Calculated properties

Fe$_{5}$AlSi$_{4}$ in P4/mmm, No. 123 by DFT-PBEsol -> DOS within ~0.2 eV of E$_{F}$ 0.356 states/eV per atom, shear modulus (VRH average) 142.8 GPa, E$_{VRH}$ 358.3 GPa, stiffness matrix element C11 457.8 GPa, stiffness matrix element C12 140.1 GPa, stiffness matrix element C13 138.1 GPa
HfAuCuIn(110) slab in F$\bar{4}$3m, No. 216, 6.9 Å thick film by r2SCAN+SOC -> work function Φ 4.57 eV
CuGaO$_{2}$ in Pna2$_{1}$, No. 33, substitutional Al impurity at the Ga site, 1 in every 8 substituted by HSE12 -> calculated largest eigenvalue gap in the neighborhood of the Fermi level 1.693 eV, calculated E$_{LUMO}$ − E$_{HOMO}$ 1.693 eV; vs experiment: CuGaO2 (Pna21): optical gap = 1.47 eV (at an unstated temperature, by diffuse reflectance, on a powder)
In3Se4 in R-3m by r2SCAN+rVV10 -> DOS within ~0.4 eV of E$_{F}$ 0.170 states/eV per atom
BaPd4Bi2 in P42/mnm, neutral Pd-on-Ba antisite, 28-atom cell, from the pure elements by DFT-r2SCAN -> defect formation energy 2.20 eV
Sr3AlO4F in I4/mcm, Ca substituting for Sr (10-fold site), 1 in 12 by PET-OMat-S (machine-learned potential) -> substitution energy 0.22 eV
ordered YCuGe$_{0.5}$Sn$_{0.5}$(11$\bar{2}$0) slab in P3m1, No. 156, 4.4 Å thick film by HISS -> valence band maximum below the vacuum level 3.60 eV
B4AlSb3As2 in Imm2 by PET-MAD-S 1.6 (machine-learned potential) -> shear modulus (VRH average) 67.75 GPa, E$_{VRH}$ 164.1 GPa, largest normal-mode wavenumber at the simulation cell's Brillouin-zone center 635.2 cm⁻¹, Poisson's ratio (Hill) 0.211, H$_{V}$ (empirical estimate) 10.23 GPa, longitudinal sound velocity v$_{l}$ (polycrystalline) 5.851 km s⁻¹
HfWSi in Pnma, Sn substituting for Si, 1 in 8 by PET-OMat-S (machine-learned potential) -> substitution energy 2.25 eV
GaAl$_{2}$P$_{2}$Sb(010) slab in Cm, No. 8, 6.0 Å thick film by DFT-r2SCAN -> E$_{vac}$ − E$_{CBM}$ 4.94 eV
W$_{2}$RuNi in I4/mmm, No. 139 by DFT-HSE06 (remark: doubtful: it includes the strain energy of another functional's geometry) -> formation energy from the elements 0.06 eV per atom
Cd$_{3}$SSe$_{2}$ in Cc, No. 9, substitutional P impurity at the S site, 1 in every 6 substituted by DFT-r2SCAN -> substitution energy 2.54 eV
BaMgPdAl(11$\bar{2}$0) slab in R3m, No. 160, 4.5 Å thick film by r2SCAN+SOC -> work function Φ 3.11 eV
ordered CoIn$_{0.2}$Al$_{0.8}$ in P4/mmm, No. 123 by PET-OMat-S (machine-learned potential) -> wavenumber of the lowest-lying optical phonon at the Brillouin zone centre (negative if imaginary) 84.41 cm⁻¹
CrRu2 in P63/mmc, (10-10) surface, 3.6 Å film by PET-OMat-S (machine-learned potential) -> surface energy 2.69 J m-2
SrNiSn$_{3}$ in I4mm, No. 107, substitutional Zr impurity at the Sr site, 1 in every 5 substituted by r2SCAN+SOC (remark: doubtful: it includes the strain energy of another functional's geometry) -> substitution energy 2.31 eV